Calculated properties

| compound | space group | system | observed | theory | remark | result |
|---|---|---|---|---|---|---|
| Ge1 O12 Si2 Sn3 | P2, #3 | - | - | rigid-ion Morse (force field) | doubtful: the cell and its end members may not have kept one structure | E_mix (ref. SnSiO4 and SnGeO4, both P2) 0.210 meV/atom |
| S | C2, #5 | - | S (octahedral (orthorhombic), Fddd): density = 2.07 g/cm³ (273 K) | PBE+D3(BJ) | - | cell parameter a 7.498 Å; b 4.326 Å; lattice parameter c 4.411 Å; density ρ 2.233 g/cm3; average nearest-neighbor distance ⟨dNN⟩ 2.077 Å; mean separation ⟨d⟩ between sulfur and its 2 closest neighbors 2.077 Å |
| (001)-oriented C3 Hf2 Ta1 surface | I4/mmm, #139 | d_slab = 20.4 Å | - | PBEsol | - | computed band-gap energy 0.0 eV |
| Al2AsP | P-4m2 | - | - | PBE | doubtful | static dielectric constant ε0 11 |
| Sc2In3AlN6 | C2/m | (010) surface, 4.8 Å film | - | r2SCAN | - | average nearest-neighbor distance ⟨dNN⟩ 2.123 Å; geometric slab thickness excluding atomic radii 3.212 Å; shortest interatomic contact 2.069 Å |
| (0001)-oriented β-Si3N4 surface | - | d_slab = 7.3 Å | bulk Si3N4 (γ, spinel, Fd-3m): band gap = 5.05 eV (direct) | HSE06@PBE | - | computed minimum direct band gap 3.262 eV |
| Al2 As5 In3 | R3m, #160 | Mg_In (site 2 of 3), 1-in-12 replacement | - | r2SCAN | - | substitutional energy 0.0 eV |
| P2 Ru2 Y1 | I4/mmm, #139 | - | - | PBE | - | DOS within ~0.2 eV of EF 0.367 states/eV per atom |
| 2H-ZnS | - | V_S[0], Zn-rich limit, 36-atom supercell | - | PBE | - | E_f 2.0 eV |
| PtPdSe4 | P21/c | I substituting for Se (site 2 of 2), 1 in 16 | - | HSE06 | - | total magnetization of the cell 0.999 μB; maximum spin magnetic moment on a single atom 0.387 μB |
| (100)-oriented Hg1 Mg2 Se1 Te2 surface | Imm2, #44 | d_slab = 9.0 Å | - | HSE06@PBE | - | ionization potential (IP) 5.9 eV |
| As1 Br1 Sn2 | Pmn21, #31 | - | - | rev-vdW-DF2 | - | lowest optical phonon frequency at Γ (imaginary shown as negative) 30.71 cm^-1 |
| Pt2Pd3 | Immm | - | - | EAM (force field) | - | bulk modulus K 261 GPa |
| Ge1 O8 Si1 Sn2 | I-4, #82 | - | - | rigid-ion Morse (force field) | - | highest zone-center phonon frequency of the computed cell 884.4 cm^-1; E_mix (ref. SnGeO4 and SnSiO4, both I41/a) 3.608 meV/atom |
| Bi1 Sb1 Te3 | - | Sn_Sb in a sheet, 1-in-4 replacement | - | HSE06 | doubtful: a missing or small moment may come from starting with too little spin, or none | total magnetization of the cell 0.000 μB; maximum spin magnetic moment on a single atom 0.000 μB |
| Ge3 O8 Ti1 | P3m1, #156 | - | - | optB88-vdW | doubtful: it includes the strain energy of another functional's geometry | E_mix (ref. TiO2 and GeO2, both P63/mmc) -26.30 meV/atom |
| S1 Se3 Sn1 V1 | Cm, #8 | two-dimensional structure, 1-layer-thick film | - | PBE+D3(BJ) | - | cleavage energy 0.5 J/m2 |
| Bi2 In1 S2 Sb1 Te4 | - | Bi_Te[0] (site 4 of 4) in a sheet, supercell size: 20 atoms | - | revPBE+D3(BJ) | doubtful | electron work function 4.8 eV |
| Al4 As1 Sb3 | P-43m, #215 | - | - | LDA | doubtful: it includes the strain energy of another functional's geometry | E_mix (ref. AlSb and AlAs, both F-43m) 23.39 meV/atom |
| Bi2 Se1 Te2 | R3m, #160 | two-dimensional structure, 2 monolayers | - | RPBE+D3 | - | cleavage energy 0.3 J/m2 |
| (100)-oriented As1 B1 In2 P2 surface | I-4m2, #119 | d_slab = 3.8 Å | - | PBE | - | computed minimum direct band gap 0.271 eV |
| Mo1 Na2 O6 Ti1 | R3, #146 | Bi_Ti, 1-in-4 replacement | - | r2SCAN | doubtful | total magnetization of the cell 0.481 μB; maximum spin magnetic moment on a single atom 0.066 μB |
| (100)-oriented Cd2 Pb3 Te5 surface | C2/m, #12 | d_slab = 6.4 Å | - | r2SCAN | - | ionization potential (IP) 4.8 eV |
| Au5 Sb1 | R32, #155 | V_Sb[0], Au-rich limit, 24-atom supercell | - | PET-OMat-S (machine-learned potential) | - | E_f 0.6 eV |
| Ge1 O8 Si3 | P2/m, #10 | V_Si[0] (site 1 of 2), 48-site supercell, all Δμ = 0 relative to the elemental phases | - | PBE | doubtful: it includes the strain energy of another functional's geometry | E_f 13.7 eV |
| NaCl-type BaTe | - | - | volume = 42.62 Å³/atom (diffraction) | PET-MAD-S 1.6 (machine-learned potential) | - | mean atomic volume 44 A^3/atom |
| beta-Ge3N4 | P63/m | neutral N vacancy (site 2 of 2), 28-atom cell | - | AM05 | doubtful | total magnetization of the cell 0.379 μB; maximum spin magnetic moment on a single atom 0.092 μB |
| I2 La1 O2 Y1 | Imma, #74 | - | - | vdW-DF-cx | doubtful | hole effective mass (harmonic mean over directions) 0.616 m_0 |
| (11-20)-oriented Fe1 Pd1 surface | R-3m, #166 | d_slab = 4.0 Å | - | PBEsol | - | DOS within ~0.2 eV of EF 0.992 states/eV per atom; degree of spin polarisation around EF -65.48 % |
| 2H-SnS2 | - | two-dimensional structure, 4 monolayers | SnS2 (P-3m1): electron affinity = 4.2 eV | PBE+D3 | - | conduction band minimum below the vacuum level 5.2 eV |
| S1 Te1 W1 | P-3m1, #164 | - | - | PBE | doubtful: the gap is so narrow that the bands may be inverted | hole effective mass (harmonic mean over directions) 0.652 m_0 |
| (010)-oriented O4 Si1 Sn1 surface | Cmmm, #65 | d_slab = 16.1 Å | - | HSE06@PBE | - | computed band-gap energy 3.2 eV |